How well do first-principles methods describe Ca3AsBr3 (Pm-3m)?

Lattice constant a. Experiment gives 5.91 Å. Calculations give 5.862 Å with PBEsol and 5.928 Å with r2SCAN.